{"formula": "rock-salt YP", "sg": "Fm-3m", "xc": "DFT (PBE)", "Poisson's ratio (Hill average)": 0.218, "longitudinal speed of sound in a polycrystal [km/s]": 6.160, "transverse speed of sound in a polycrystal [km/s]": 3.699, "elastic Debye temperature [K]": 429.9}
{"formula": "Fe3Co4Pt5", "sg": "Pmmm", "xc": "EAM (force field)", "bulk modulus [GPa]": 207}
{"formula": "GaAlO3", "sg": "R32", "case": "+1.5% biaxial strain in the (0001) plane", "xc": "DFT (PBEsol)", "lowest optical phonon at the zone centre (negative if imaginary) [cm⁻¹]": 183.6, "mean electronic relative permittivity": 3.842, "long-wavelength refractive index (mean over directions)": 1.960, "birefringence (extraordinary less ordinary index)": -0.042}
{"formula": "Zn3N2O8", "sg": "P21/c", "xc": "PBE0@PBE", "theoretical band gap [eV]": 5.9}
{"formula": "indium gallium nitride (InGaN2)", "sg": "P3m1", "xc": "AM05", "hole mass (harmonic mean over directions) [m_e]": 0.146}
{"formula": "Ca4CI4", "sg": "I4/mmm", "case": "at 3 GPa", "xc": "DFT (r2SCAN)", "change in volume [%]": -6.841}
{"formula": "Mn5Ni8Sn3", "sg": "R-3m", "xc": "DFT (PBE)", "net moment [μB/atom]": 1.3}
{"formula": "InPS4", "sg": "I-4", "case": "under biaxial strain of +2% in the (001) plane", "xc": "PBE0@PBE", "theoretical smallest direct gap [eV]": 4.284, "measured": "unstrained InPS4 (I-4): band gap 3.44 eV"}
{"formula": "SnSiO4", "sg": "I41md", "xc": "DFT (PBE)", "energy of formation [eV/atom]": -2.0}
{"formula": "Hf2Sn3O10", "sg": "R-3m", "xc": "SevenNet-l3i5 (machine-learned potential)", "energy of formation [eV/atom]": -2.2}
{"formula": "MoSeTe", "sg": "P-6m2", "case": "under biaxial strain of +1% in the (0001) plane", "xc": "DFT (LDA)", "remark": "without LO-TO splitting", "top optical phonon [cm-1]": 332}
{"formula": "In3SbAs2", "sg": "P3m1", "xc": "DFT (PBE)", "volume [Å³/atom]": 32}
{"formula": "Li4AgCuP2", "sg": "R3m", "xc": "PET-MAD-S 1.6 (machine-learned potential)", "lowest optical phonon at the zone centre (negative if imaginary) [cm⁻¹]": 64.19}
{"formula": "nickel indium arsenide (Ni6InAs)", "sg": "P4/mmm", "xc": "DFT (PBEsol)", "energy of formation [eV/atom]": -0.2}
{"formula": "lead tin niobium oxide (Pb2SnNb3O9)", "sg": "P4/mmm", "xc": "DFT (PBE)", "density of states within about 0.4 eV of the Fermi level [states/eV per atom]": 0.367}
{"formula": "Al4As3Sb", "sg": "Cm", "case": "under biaxial strain of -0.5% in the (010) plane", "xc": "DFT (PBEsol)", "mean electron mass [m_e]": 0.11}
{"formula": "HfZrSiGe", "sg": "Pmmm", "xc": "DFT (PBE)", "remark": "doubtful: it includes the strain energy of another functional's geometry", "energy of formation [eV/atom]": -0.5}
{"formula": "chromium antimonide (CrSb2)", "sg": "Fdd2", "case": "under biaxial strain of -3% in the (010) plane", "xc": "DFT (LDA)", "density of states within about 0.4 eV of the Fermi level [states/eV per atom]": 0.379, "largest spin moment on one atom [μB]": 2.956, "measured": "unstrained CrSb2 (phase not stated): ordered moment 1.94 μB (for Cr, 4 K, neutron diffraction)"}
{"formula": "calcium copper iron oxide (Ca2CuFeO4)", "sg": "P4/mmm", "xc": "DFT (PBEsol)", "energy of formation [eV/atom]": -1.9}
{"formula": "chromium iodide (CrI2)", "sg": "P21", "case": "under biaxial strain of +3% in the (010) plane", "xc": "PET-OMat-S+D3(BJ) (machine-learned potential)", "energy relative to the unstrained cell [meV/atom]": 9.708, "mean in-plane stress, positive in tension [GPa]": 1.567}
{"formula": "KNaNb2O6", "sg": "R3", "xc": "DFT (PBEsol)", "remark": "doubtful", "hole mass (harmonic mean over directions) [m_e]": 1.736}
{"formula": "Sn3N4", "sg": "P31c", "xc": "DFT (PBEsol)", "mean electron mass [m_e]": 0.09}
{"formula": "orthorhombic tridymite (SiO2)", "sg": "C2221", "xc": "rigid-ion Morse (force field)", "volume [Å³/atom]": 15, "measured": "volume 15.08 Å³/atom (diffraction)"}
{"formula": "WMo2", "sg": "Fmmm", "case": "+2% biaxial strain in the (100) plane, other dimensions held", "xc": "CHGNet 0.3.0 (machine-learned potential)", "energy relative to the unstrained cell [meV/atom]": 24.71, "mean in-plane stress, positive in tension [GPa]": 10.85}